Calculated properties

- intermetallic ScGa3Al2 in P-3m1, (01-12) face: r2SCAN work function φ 4.02 eV
- yttrium tantalate in I4_1/amd: HSE06 calculated smallest direct gap 6.05 eV; vs experiment: YTaO4 (C2/c): band gap = 5.0 eV (transmittance)
- Sc5ZrN4 in F222, (012) surface: r²SCAN+rVV10 surface energy γ 1.90 J/m^2
- tantalum silicide TaSi in Immm: r2SCAN magnetic moment per atom 0.00 μ_B/atom
- NbGeAs in P4/nmm: r²SCAN+rVV10 volume per atom 16.9 Å^3/atom
- UNTe in P4/nmm: r2SCAN magnetic moment per atom 0.67 μ_B/atom
- zinc indium sulfide Zn2InS4 in R-3m: r²SCAN+rVV10 volume per atom 20.4 Å^3/atom
- wulfenite (PbMoO4) in I41/a: HSE06 magnetic moment per atom 0.00 μ_B/atom
- lithium tantalum vanadium oxide Li2TaVO6 in R3: HSE06 calculated energy band gap 3.88 eV
- Y4Bi3Sb in Pm-3m: r²SCAN+rVV10 shear modulus μ 38 GPa, E-modulus 95 GPa
- hafnium niobium carbide HfNb2C3 in P6_3/mmc: r2SCAN bulk modulus K 287 GPa
- zinc beryllium sulfide Zn22Be3S24 in P1: r2SCAN mass per unit volume 3.96 g/cc, energy of cohesion 3.28 eV/atom
- KBa7Bi3Te3 in R3: r²SCAN+rVV10 bulk modulus K 27 GPa
- niobium tin carbide Nb4Sn2C3 in P-3m1: r²SCAN+rVV10 mass per unit volume 8.20 g/cc, energy of cohesion 6.85 eV/atom, DOS at E_F 0.367 per eV per atom
- Bi2Sb3Te5 in Pm: r²SCAN+U+rVV10 volume per atom 32.9 Å^3/atom
- Pb15RhS32 in C2: HSE06 (remark: the magnetic order is undecided) magnetic moment per atom 0.02 μ_B/atom
- Zr9Sn3C8 in R-3m: r2SCAN mass per unit volume 6.91 g/cc, formation energy with respect to competing phases 91 meV per atom, energy of cohesion 6.89 eV/atom, DOS at E_F 0.23 per eV per atom
- LiAg2SbS4 in I-4, neutral Ag vacancy, Ag-rich: r²SCAN+rVV10 E_f 1.14 eV
- barium platinum selenide Ba4PtSe3 in I4/mmm: r²SCAN+rVV10 ΔE_f -1.96 eV/atom
- SbSeBr in P-3m1: r²SCAN+D4 shear modulus μ 12 GPa, E-modulus 31 GPa
- LiGdMg6Ga8Al8O32 in P1: r2SCAN volume per atom 9.8 Å^3/atom
- bismuth sulfobromide in P-3m1: rev-vdW-DF2 ΔE_f -0.56 eV/atom; vs experiment: BiSBr (Pnma): formation enthalpy = -168 kJ/mol (give or take 0.02, at 298 K, from decomposition pressures)
- K2HfO2(O2) in C2/c: r2SCAN ΔE_f -2.35 eV/atom
- niobium manganese silicide Nb3Mn2Si3 in Cmcm: r2SCAN ΔE_f -0.56 eV/atom
- sodium indium telluride NaInTe2 in R-3m, (10-14) face: r²SCAN+rVV10 surface energy γ 0.29 J/m^2
- lithium telluride Li2Te7 in P-3m1: r²SCAN+D4 exfoliation energy (E_exf) 20.5 meV/Å^2, exfoliation energy excluding the vdW contribution 8.3 meV/Å^2
- Fe2Cr2O9 in C2/c, (111) surface: r²SCAN+U+rVV10 surface energy γ 0.33 J/m^2
- lead scandium oxide Pb3Sc4O12 in R3, (0001) face: r2SCAN surface energy γ 0.89 J/m^2
- Cu2In2O5 in Pna21: r²SCAN+U+rVV10 bulk modulus K 147 GPa
- intermetallic Pd3PtInAl in Pmn2_1: r²SCAN+rVV10 volume per atom 15.4 Å^3/atom
- NiIn3 in Cm: r2SCAN magnetic moment per atom 0.00 μ_B/atom
- titanium tungsten nitride Ti30W7N39 in P-31m: r2SCAN ΔE_f -1.61 eV/atom